Computed values

When BeZn3S4 (P3m1) (+2% biaxial strain in the (11-20) plane, other dimensions held) is calculated with PET-OMat-S (machine-learned potential), the strain energy is 8.068 meV per atom and the average of the two in-plane principal stresses (tension taken as positive) is 3.274 GPa.
We ran r²SCAN on Pt1 W1 (#51) ((100)-plane biaxial strain: -3%, cell clamped out of plane) and found that its average nearest-neighbor distance is 2.659 angstrom, its minimum distance from Pt to its nearest neighbors is 2.659 angstrom and its first-shell Pt bond distance (max.) is 2.762 angstrom.
We ran GGA-PBEsol on BiScO3 (Pnma) and found that its ρ is 7.776 g cm⁻³, its average nearest-neighbor distance is 2.137 angstrom, its lattice parameter a is 5.834 angstrom, its unit cell dimension b is 7.992 angstrom, its lattice parameter c is 5.532 angstrom and its average of the 8 shortest interatomic distances from the Bi site is 2.562 angstrom.
We ran PBE0@PBE on Hf3 O8 Zr1 (#25) and found that its theoretical electronic band gap is 7.11 eV.
When Si1 Sn1 (#44) ((001)-plane biaxial strain: +1.2%) is calculated with MACE-MPA-0+D3(BJ) (machine-learned potential), the strain energy is 1.583 meV per atom and the average of the two in-plane principal stresses (tension taken as positive) is 0.793 GPa.
We ran GGA-PBE on Tm2NiAl12 (P4/nbm) and found that its E<sub>f</sub> is -0.26 eV per atom.
When Ta2W3MoC6 (Cm) is calculated with r²SCAN, the theoretical electronic band gap is 0.00 eV.
When Mo1 S1 Te1 (#160) ((0001)-plane biaxial strain: +2.4%) is calculated with PBE+D3(BJ), the theoretical electronic band gap is 0.26 eV.
When Br1 Cl1 O5 Pb3 W1 (#63) ((010)-plane biaxial strain: -3%) is calculated with r²SCAN (remark: doubtful), the electron band mass is 1.49 m_e.
When HfTiN2 (C2) (-1.2% biaxial strain in the (001) plane) is calculated with PET-MAD-S 1.6 (machine-learned potential), the strain energy is 3.747 meV per atom and the average of the two in-plane principal stresses (tension taken as positive) is -4.731 GPa.
We ran SCAN on a two-dimensional crystal of Pt1 Sn1 Te4 and found that its electron affinity is 4.84 eV.
We ran PET-OMat-S (machine-learned potential) on C1 Fe1 Ga1 Mn2 (#123) and found that its lowest zone-center optical phonon frequency (negative if imaginary) is 153.0 cm^-1.
When Ga3 N4 Ti1 (#221) is calculated with GGA-PBE, the density of states N(E) averaged over approximately E<sub>F</sub> ± 0.2 eV is 0.280 states/eV per atom, the modulus of rigidity (Hill average) is 104.7 GPa, the VRH-averaged elastic modulus E is 268.2 GPa, the elastic constant C<sub>11</sub> is 311.0 GPa, the elastic constant C<sub>12</sub> is 150.1 GPa and the elastic constant C<sub>44</sub> is 124.9 GPa.
When Ag2CuSn (P3m1) (at 2.5 GPa) is calculated with GGA-PBEsol, the volume per atom is 17.1 Å³ per atom.
When Ba1 O4 Ru1 Sr1 (#107) is calculated with r²SCAN, the theoretical electronic band gap is 0.00 eV.
When Co1 Mn1 Pd3 Pt3 (#25) (+2.25% shear, axes [010] and [100]) is calculated with GGA-PBE, the density of states N(E) averaged over approximately E<sub>F</sub> ± 0.2 eV is 1.127 states/eV per atom, the spin polarization near E<sub>F</sub> is -32.97 %, the largest local spin magnetic moment μ<sub>spin</sub> is 3.861 μ_B, the strain energy is 2.509 meV per atom and the shear stress is 2.421 GPa.
When Ge3 Se1 Te2 (#12) (under 3 GPa) is calculated with HSE03, the theoretical E<sub>g</sub>^dir is 0.236 eV.
When Li2SbOF5 (P31) (-0.8% biaxial strain in the (0001) plane) is calculated with PW91, the theoretical E<sub>g</sub>^dir is 2.386 eV.
We ran LDA on BaSnS3 (P63/mmc) and found that its volume per atom is 24.5 Å³ per atom.
When O3 Si1 Zn1 (#72) (ε_[001] = -1.2%, uniaxial) is calculated with GGA-PBE, the orientationally averaged effective hole mass (harmonic average) is 1.666 m_e, the strain energy is 1.056 meV per atom and the σ (uniaxial, tension positive) is -2.081 GPa.
When MgPb2S2Se (P3m1) is calculated with GGA-PBEsol, the ρ is 5.294 g cm⁻³, the average nearest-neighbor distance is 2.648 angstrom, the lattice parameter a is 4.095 angstrom, the lattice parameter c is 12.56 angstrom and the average of the 4 shortest interatomic distances from the Pb site is 2.881 angstrom.
We ran optB88-vdW on BaO (P4/nmm) (on the lattice of PbO) and found that its orientationally averaged effective hole mass (harmonic average) is 1.562 m_e, its elastic constant C<sub>11</sub> is 39.30 GPa, its elastic constant C<sub>12</sub> is 120.0 GPa, its elastic constant C<sub>13</sub> is 39.72 GPa and its elastic constant C<sub>33</sub> is 12.48 GPa.
We ran GGA-PBEsol on Ge5SiN8 (I-4) (+1% biaxial strain in the (001) plane) and found that its strain energy is 1.606 meV per atom and its average of the two in-plane principal stresses (tension taken as positive) is 2.617 GPa.
When Co2 Hf1 Si2 (#139) ((001)-plane biaxial strain: +2.4%) is calculated with GGA-PBEsol (remark: doubtful), the strain energy is 15.10 meV per atom.
When As1 In2 P1 (#115) (ε_[001] = -1%, uniaxial) is calculated with GFN1-xTB (tight binding) (remark: without LO-TO splitting), the top zone-centre optical mode is 329 cm^-1.
When TaWAs2 (Pmm2) (-1% uniaxial strain along [001]) is calculated with PET-OMAD-S (machine-learned potential), the volume per atom is 16.4 Å³ per atom.
We ran WC on Ga1 Mn1 Pt2 (#225) and found that its density of states N(E) averaged over approximately E<sub>F</sub> ± 0.2 eV is 0.513 states/eV per atom, its average Fermi velocity is 6.104 10⁵ m/s, its spin polarization near E<sub>F</sub> is -17.44 % and its largest local spin magnetic moment μ<sub>spin</sub> is 3.584 μ_B.
We ran optB88-vdW on Hf1 O4 W1 (#7) (under 7.5 GPa) and found that its theoretical electronic band gap is 0.00 eV.
We ran GGA-PBE on CuO (P42/mmc) and found that its volume per atom is 11.2 Å³ per atom. Measurements on CuO (C2/c) find a volume of 10.13 Å³/atom (diffraction).
We ran PBEsol+SOC on cubic ZrO<sub>2</sub> (under 3 GPa) and found that its theoretical electronic band gap is 3.36 eV. When ZrO2 (cubic fluorite, Fm-3m) at ambient pressure is measured, the band gap is 5.8 eV (indirect).
When C1 Ca2 La1 P1 (#99) ((001)-plane biaxial strain: +0.75%) is calculated with r²SCAN, the strain energy is 0.729 meV per atom and the average of the two in-plane principal stresses (tension taken as positive) is 0.617 GPa.
We ran LDA on hcp Re (#194) (ε_[1-100] = -0.8%, uniaxial) (remark: doubtful) and found that its average Fermi velocity is 5.132 10⁵ m/s.